Simulation summary

trigonal Te (space group P3121), (10-11) surface, 9.5 Å film | PBEsol+SOC | ionization energy 4.49 eV; vs measured: Te (P3121): ionisation energy = 4.9 eV (photoemission threshold)
monoclinic ZrO2(001), slab thickness = 8.0 Å | HSEsol (remark: doubtful: the cells may differ in a second way, such as a distortion that only some of them made, so their differences needn't come from the stated change) | calculated band gap 5.43 eV; vs measured: bulk ZrO2 (P21/c): band gap = 5.5 eV
Ta2WMoAl12 (space group Pmmm), neutral O interstitial, 32-atom cell, from the pure elements | GGA-PBEsol | formation energy -1.60 eV
W3S4Se2 (space group Cm), ultrathin sheet, 1 ML | PBE+D3(BJ) (remark: doubtful) | ionization energy 5.70 eV
orthorhombic LaScO3 (space group Pnma), neutral missing La atom (v_La), simulation box of 40 atoms | HSE06+D3(BJ)-ATM | calculated widest gap near the Fermi level 4.674 eV | calculated gap between filled and empty levels 0.188 eV | net spin moment of the cell 3 μB | largest spin moment on one atom 0.615 μB; vs measured: undoped LaScO3 (Pnma): band gap = 6.0 eV (onset of optical conductivity)
WHfMo2Se8 (space group Pmm2) | GFN1-xTB (tight binding) (remark: doubtful: it relaxed to a cell whose proportions differ from the given one's by over 8%) | volume 20.7 Å³ per atom
Sc2InAl2N5 (space group C2/m) | GGA-PBEsol (remark: without LO-TO splitting) | highest zone-center phonon 698 cm⁻¹
ScAg2, thin (100)-oriented layer, thickness t ≈ 7 Å | GGA-PBEsol | work function 3.67 eV